At the rev-vdW-DF2+SOC level, CuV in Pm-3m, no. 221 shows a calculated VBM–CBM gap of 0.00 eV.
According to DFT-PBEsol, AgNiTi₄ in P4/mmm, no. 123 ((110) in-plane biaxial strain of +2%) has a calculated VBM–CBM gap of 0.00 eV.
According to HSE06+D3(BJ), C22H24S4 in P-1 (remark: doubtful: the cell isn't fully relaxed) has a calculated VBM–CBM gap of 2.61 eV.
At the PBE0 level, CdPb₃S₄ in R-3m, no. 166 shows a calculated VBM–CBM gap of 1.59 eV.
Experiment gives Ar (Fm-3m) a band gap of 14.2 eV (fcc). According to HSE06+D3, fcc Ar has a calculated VBM–CBM gap of 10.17 eV.
According to GLLB-SC, C₈H₆Se₂ in P2₁/c, no. 14 (at 3 GPa) has a calculated VBM–CBM gap of 3.29 eV.
At the HISS level, VB4 in Immm (on the lattice of NbB4) shows a calculated VBM–CBM gap of 0.00 eV.
At the DFT (LDA) level, HfCu₂Cs₂Se₄ in C2, no. 5 shows a calculated VBM–CBM gap of 0.16 eV.
According to DFT-r2SCAN, Ti8Ir3Cu5 in P4mm (on the lattice of Ti8Co3Cu5) has a calculated VBM–CBM gap of 0.00 eV.
According to DFT-HSE06, PbSn₄ in P-3m1, no. 164 has a calculated VBM–CBM gap of 0.00 eV.
According to DFT-HSE06, ZrP₁₂ in Fm-3m, no. 225 has a calculated VBM–CBM gap of 0.00 eV.
According to CAM-B3LYP, Zn₅CdSSe₅ in P3m1, no. 156 has a calculated VBM–CBM gap of 4.88 eV.
At the rSCAN level, Cu₂Cd₂PAs in P-6m2, no. 187 (at the lattice parameters of Ca₂Cu₂PAs) shows a calculated VBM–CBM gap of 0.00 eV.
According to HISS, TlAu₆La₂ in P-3m1, no. 164 (at the lattice parameters of La₂Au₆Al) has a calculated VBM–CBM gap of 0.00 eV.
At the WC level, Ga₄Zn₃Sr₂Si in P-4m2, no. 115 shows a calculated VBM–CBM gap of 0.00 eV.
At the HSE06+D3 level, ZrSn2S4Se2 in C2/m (+1.5% biaxial strain in the (001) plane) shows a calculated VBM–CBM gap of 1.16 eV.
According to PBEsol+D3(BJ), La₂GeBr₂ in P-3m1, no. 164 ([1-100]–[11-20] shear strain: +3.38%) has a calculated VBM–CBM gap of 0.18 eV.
According to PBEsol+DMFT, tetrataenite (FeNi) ([001]–[100] shear strain: +1.12%) has a calculated VBM–CBM gap of 0.00 eV.
At the DFT-HSE06 level, B₃NAs₂ in P3m1, no. 156 (remark: doubtful) shows a calculated VBM–CBM gap of 0.27 eV.
According to DFT (LDA), PbGe3Se6 in Pm has a calculated VBM–CBM gap of 0.00 eV.
According to vdW-DF-C09, Pb2CdO3 in I4/mmm has a calculated VBM–CBM gap of 1.04 eV.
According to DFT-PBEsol, PtFeBaP₂ in F222, no. 22 (-3% uniaxial strain parallel to [110]) has a calculated VBM–CBM gap of 0.00 eV.
At the MN15 level, C6H12N2Te4 in P-1 shows a calculated VBM–CBM gap of 2.68 eV.
At the DFT-r2SCAN level, AuPTe in Cm, no. 8 (-1.2% uniaxial strain parallel to [010]) (remark: doubtful: it relaxed to a cell whose proportions differ from the given one's by over 8%) shows a calculated VBM–CBM gap of 0.00 eV.
According to GW (G0W0 from r2SCAN), scheelite-type WBaO₄ in I4₁/a, no. 88 (-2.4% uniaxial strain parallel to [001]) has a calculated VBM–CBM gap of 7.19 eV.
At the HISS+SOC level, WTe₃ in Cmcm, no. 63 shows a calculated VBM–CBM gap of 0.00 eV.
In experiments on unstrained NbTe2 (C2/m), the band gap is 0 eV (a metal, no gap). At the DFT (LDA) level, monoclinic NbTe₂ in C2/m, no. 12 (+0.75% uniaxial strain parallel to [010]) shows a calculated VBM–CBM gap of 0.00 eV.
At the evGW@r2SCAN level, NbTaLi₂O₆ in R3, no. 146 shows a calculated VBM–CBM gap of 5.97 eV.
At the DFT (LDA) level, CrRaS₂ in P4/nmm, no. 129 ((100)-layered antiferromagnetic order) shows a calculated VBM–CBM gap of 0.00 eV.
According to DFT (LDA), MnIr in P4/mmm, no. 123 ((001) in-plane biaxial strain of +1.5%) has a calculated VBM–CBM gap of 0.00 eV.
As measured, AlH3 (R-3c) at ambient pressure has an optical gap of 3.72 eV (powder, UV-vis diffuse reflectance absorption edge). At the HSE06@PBE level, AlH₃ in R-3c, no. 167 (at 5 GPa) shows a calculated VBM–CBM gap of 3.88 eV.
At the LMBJ level, CdCaBaSb₂ in Cmc2₁, no. 36 shows a calculated VBM–CBM gap of 0.71 eV.